Computed values

Q: What does PET-OMat-S (machine-learned potential) give for BaAg2Sn3 (space group #191)?
A: The E_f is -0.31 eV atom⁻¹.

Task: estimate the HSE06+D3(BJ) result for C6H4ClNO2 (space group #1) (P = 2 GPa).
Answer: volume per atom 9.9 Å³/atom
As measured, C6H4ClNO2 (P1) at ambient pressure has a volume of 11.08 Å³/atom (90 K, diffraction).

Q: What does PET-OMat-S (machine-learned potential) give for HfPd6Zn (space group #123)?
A: The bulk elastic modulus is 155 GPa.

Task: estimate the HSE06+D3(BJ) result for Hf2SiAsTe2 (space group #115).
Answer: D(E) averaged from about 0.4 eV below to about 0.4 eV above EF 0.201 states/eV per atom